Computed values

compound  space group  system  method  remark  result  measured
MnFe  Pm3̄m  -  DFT-LDA  doubtful: the result may owe much to the strain of another method's geometry  maximum local spin moment 1.739 μB  -
BiVCl6  R-3  -  LAK  -  maximum local spin moment 1.867 μB  -
Ni₆CrAs  P4/mmm  lattice fixed to that of CrNi₆Sb  r2SCAN meta-GGA  -  maximum local spin moment 3.069 μB  -
VBaF₆  R3̄m  -  HSE06 hybrid DFT  -  maximum local spin moment 0.954 μB  -
Mo₂VTiO₆  R3  uniaxial strain ε = +1% along [0001]  HSE06 hybrid DFT  doubtful  maximum local spin moment 2.033 μB  -
SnCr₂CoO₆  R3  -  BEEF-vdW  -  maximum local spin moment 2.835 μB  -
AgMnInTe3  Cm  spins up-up-down  DFT-LDA  -  maximum local spin moment 4.029 μB; energy relative to the ferromagnetically initialized state -67.23 meV per Mn atom  -
FeOF  P4₁2₁2  -  HSE06 hybrid DFT  not the ground state  maximum local spin moment 4.149 μB  FeOF (tetragonal, P42/mnm): ordered moment 4.8 μB (for Fe, neutron diffraction)
MnCuO₂  P1̄  uniaxial strain ε = +1% along [100]  MS2  -  maximum local spin moment 3.594 μB  unstrained MnCuO2 (triclinic, magnetically ordered, P-1): ordered moment 3.05 μB (powder, for Mn, earlier neutron diffraction)
Mo₂MnMgO₈  P2  +1% biaxial strain parallel to (010)  HSE06 hybrid DFT  -  maximum local spin moment 4.549 μB; total energy per atom referenced to zero strain 1.597 meV per atom; mean biaxial stress (tension positive) 2.547 GPa  -
Cr₂Mg₂O₇  C2/m  ++− spin pattern  DFT-LDA  -  maximum local spin moment 0.892 μB; E − E(FM start) -2.123 meV per Cr atom  -
RhSeSO8  Cm  -  HSE06+D3(BJ)  -  maximum local spin moment 0.727 μB  -
FeTlNa₂O₄  P2/m  -  CAM-B3LYP  -  maximum local spin moment 4.216 μB  -
CoLiCl₃  Cmc2₁  spins antiparallel between neighbouring (001) planes  TASK  -  maximum local spin moment 2.568 μB  -
NiBa₂P₂  I4/mmm  -  mTASK  -  maximum local spin moment 1.187 μB  -
Cs2NaVI6  P-3m1  +1.5% shear strain between [1-100] and [0001]  HSE06 hybrid DFT  -  maximum local spin moment 1.996 μB  -
V₂NiO₆  Cmmm  -  r2SCAN meta-GGA  -  maximum local spin moment 1.508 μB  -
VTi2Pt2S10  P-3m1  on the lattice of VSn2Pt2S10  HSE06+D3(BJ)  -  maximum local spin moment 1.180 μB  -
Rh4CoSi2  R-3m  spins parallel  DFT (PBEsol)  -  maximum local spin moment 1.696 μB; N(E) within ~0.4 eV of EF 0.881 states/eV per atom; electron spin polarization in an energy window around EF -43.42 %  -
Ni2SiO4  Fd-3m  +3% biaxial strain in the (001) plane, other dimensions held  r2SCAN+rVV10  -  maximum local spin moment 1.674 μB  unstrained Ni2SiO4 (Pnma): ordered moment 2.03 μB (for Ni, 2 K, neutron powder diffraction)
VTiZr₂S₈  P3̄m1  pressurized to 1 GPa  LDA (VWN)+U  -  maximum local spin moment 1.200 μB  -
CoNa₂F₂Cl₂  C2/m  up-up-down-down magnetic structure  WC+U  -  maximum local spin moment 2.637 μB  -
RuScBa₂O₆  Fm3̄m  -  DFT (PBEsol)  not the ground state; doubtful: differences from other cells or methods may come from unequal k-meshes, smearings or other settings  maximum local spin moment 1.338 μB  ordered moment 2.04 μB (for Ru, 3 K, neutron powder diffraction)
MnSO4  Cmcm  -2.4% biaxial strain in the (001) plane  r2SCAN meta-GGA  -  maximum local spin moment 4.199 μB; total energy per atom referenced to zero strain 6.037 meV per atom; mean biaxial stress (tension positive) -3.362 GPa  unstrained MnSO4 (Cmcm): ordered moment 4.8 μB (for Mn, 4.2 K, neutron powder diffraction)